CaOs2B2 in Fddd, orthorhombic by DFT (r2SCAN) -> net moment 0.00 μB per atom
2H-CdI2 in P-3m1 by evGW0 from PBE -> least direct gap by evGW0 4.02 eV [experiment: CdI2 (P63mc): smallest direct gap 3.8 eV (at an unstated temperature, by optical reflectivity, on a single crystal)]
CsRu2Sb2 in I4/mmm, (001) surface, another cut by r2SCAN+rVV10 -> surface energy 0.69 J/m²
Ca5Y2Se8 in Immm, orthorhombic by DFT (r2SCAN) -> density 4.10 g/cm³, energy above competing phases 9 meV/atom, cohesive energy 4.86 eV/atom
Hg3SiO5 in P21/m, monoclinic by r2SCAN+rVV10 -> density 9.11 g/cm³, energy above competing phases 58 meV/atom, cohesive energy 3.62 eV/atom
CaPtAl4Si2 in P-3m1, trigonal by DFT (PBEsol) -> volume 19.5 Å³ per atom
LaGa2 in P6/mmm, hexagonal by DFT (r2SCAN) -> energy of formation -0.82 eV per atom [experiment: formation enthalpy -207 kJ/mol (298.15 K, liquid gallium solution calorimetry)]
6-µm-thick 3C-BP drift layer with a doping concentration of 1 × 10¹⁶ cm⁻³ by VASP (PBE) (remark: an upper limit) -> log10 of the tunnelling current at breakdown -20 A/cm²
Pt3Zn in P2/m by DFT (r2SCAN) -> density 18.28 g/cm³, energy above competing phases 23 meV/atom, cohesive energy 4.97 eV/atom, states at Fermi level 0.67 per eV per atom
Ni6BC in Pmn21, orthorhombic by DFT (r2SCAN) -> density 8.56 g/cm³, energy above competing phases 56 meV/atom, cohesive energy 5.28 eV/atom, states at Fermi level 0.57 per eV per atom
Cs2ZnS2 in Ibam, orthorhombic, H_{i} by the study of a defect (r2SCAN+rVV10, against HSE06's band edges) -> defect's formation energy in mid-gap, under the growth that favours it 1.67 eV
CaBi2 in Cmcm, orthorhombic by DFT (PBE) -> volume 31.5 Å³ per atom [experiment: volume 30.82 Å³/atom (diffraction)]
Cr3GeC in Cmcm, orthorhombic by DFT (r2SCAN) -> largest atomic moment 1.99 μB, magnetisation 0.00 T, size of the spin polarisation at Fermi level 0.0 %, lead of parallel spins over the best other order -115 meV per magnetic atom
HF assisted by trifluoroacetic acid at T = 210 °C and P = 10000 Pa by B3LYP-D3(BJ) (remark: the pressure is the additive's, beside 1,000 Pa of HF) -> helper's saddle energy on oxide 0.26 eV
LaPd2Al3 in P6/mmm, hexagonal by DFT (r2SCAN) -> volume 18.6 Å³ per atom [experiment: volume 18.51 Å³/atom (diffraction)]
La2CoGaO6 in R-3, rhombohedral, element: O, temperature: 1200, vacancies: 2 by PET-MAD corrected by r2SCAN+U, by classical dynamics (remark: an upper limit) -> log10 of O's tracer diffusion coefficient (or its upper limit) at 1200 K with 2% of its sites empty, in dynamics under a potential corrected by DFT -7.37 cm²/s, log ionic conductivity of O (or its upper limit) at 1200 K with 2% of its sites empty -1.89 log₁₀ of S/cm
RbLaV2O7 in P63/mmc, hexagonal by DFT (r2SCAN) -> computed band gap 3.50 eV
Ti2Hg2C in P-3m1, trigonal, face: (0 0 1) by a learned potential, on slabs that it relaxed and DFT didn't -> mean surface energy of the equilibrium shape, from slabs that a learned potential relaxed and DFT didn't 1.52 J/m², share of the equilibrium shape on its main form of face, from slabs that a learned potential relaxed and DFT didn't 36 %, flatness of the equilibrium shape, from slabs that a learned potential relaxed and DFT didn't 1.33, elongation of the equilibrium shape, from slabs that a learned potential relaxed and DFT didn't 1, sphericity of the equilibrium shape, from slabs that a learned potential relaxed and DFT didn't 0.88, share of the equilibrium shape on {001}, from slabs that a learned potential relaxed and DFT didn't 29 %
GaAs, doped with 10^19.25 cm⁻³ Zn, grown at 875 °C with anion share 0.5 and 10^−1 bar of hydrogen, annealed at 475 °C by HSE (33% exact exchange) defect and phase energies in mass action (remark: in holes, at the solubility limit) -> log10 of the doping limit per cm³ 20.04
Ba2Ru in Fm-3m, (311) surface by r2SCAN+rVV10 (remark: perhaps lowered by a distortion) -> surface energy 0.57 J/m²
oxygen defect in Al26Ga22N48 by HSE (32% exact exchange) with Kumagai-Oba charge correction -> (+/−) depth 0.299 eV, correlation energy U -0.267 eV
KVO3·H2O in Pnma, orthorhombic by DFT (r2SCAN) -> net moment 0.00 μB per atom
EuF2 in Fm-3m by DFT (r2SCAN) (remark: the magnetic order is undecided) -> largest atomic moment 6.78 μB, magnetisation 1.67 T, lead of parallel spins over the best other order 1 meV per magnetic atom
HgThV2O8 in I-4m2, tetragonal by r2SCAN+rVV10 -> hole mass in the heaviest direction 9.60 mₑ, holes' distance to the next band at their edge 0.12 eV, electrons' least distance to the next band, among the states near their edge 0.43 eV, holes' least distance to the next band, among the states near their edge 0.03 eV
oxygen-doped CuI with a dopant concentration of 10^15.5 cm⁻³, grown at 350 °C with anion share 0.4 and a hydrogen partial pressure of 10^0 bar by VASP (PBEsol with hybrid band edges) (remark: hydrogen from H2 or its compound with the anion, whichever gives it the lower chemical potential) -> log10 of the holes per cm³ 18.59, acceptor level 0.391 eV, log10 of the solubility per cm³ 18.65, supersaturation -0.426 eV
ThAu2Hg in Pmmn, (001) surface by RPBE -> adsorption energy of C by RPBE 3.02 eV, adsorption energy of CO by RPBE -0.61 eV, adsorption energy of C less that of CO by RPBE 3.63 eV
ordered Cd0.25Zn0.75Se in P-43m, cubic by DFT (r2SCAN) -> bulk modulus 61 GPa
Zr2CSb2 in P-3m1, trigonal by DFT (r2SCAN) -> volume 22.1 Å³ per atom
Zn4B6O12Te in I-43m, cubic, ion: Cu, by: interstitial, directions: 1 by r2SCAN (on a learned potential's structures, which DFT didn't relax again where its forces were small, with any size correction from that potential's own relaxations) -> migration barrier for interstitial Cu 1.52 eV
cerussite (PbCO3) in Pnma, orthorhombic by DFT (r2SCAN) -> electronic permittivity by r2SCAN 3.84
GaSe:Cd ([Cd] = 10^18 cm⁻³, growth temperature 900 °C, anion share 1) by HSE06 defect energies in mass action -> log10 of the holes per cm³ 16.39, log10 of the compensating charge per cm³ 15.69, supersaturation 0.247 eV
Cd2Ge5Se12 in I-4 by r2SCAN+rVV10 -> volume 27.3 Å³ per atom